At the DFT-PBEsol level, BaLi4N2 (space group No. 141) (-0.5% (110) biaxial strain) shows a strain normal to the (110) plane of 0.492 %.

Experimentally, Sn (I41/amd) has a volume of 27.05 Å³/atom (diffraction). At the DFT (LDA) level, Sn (space group No. 194) shows a volume of 33 Å³/atom.

At the DFT-PBE level, MoW2Si6 (space group No. 21) shows a formation energy of -0.3 eV/atom.

According to PBE0@PBE, a sheet of In2SeS (remark: doubtful) has an electron affinity of 4.2 eV.